DFT results

We ran r2SCAN meta-GGA on BaBiO(BO$_3$) (space group No. 62) and found that its cell volume per atom is 15 Å3/atom.

We ran r2SCAN meta-GGA on Mg$_3$NF$_3$ (space group No. 221) and found that its cell volume per atom is 11 Å3/atom. Measurements on Mg3NF3 (Pm-3m) find a volume of 10.71 Å³/atom (diffraction).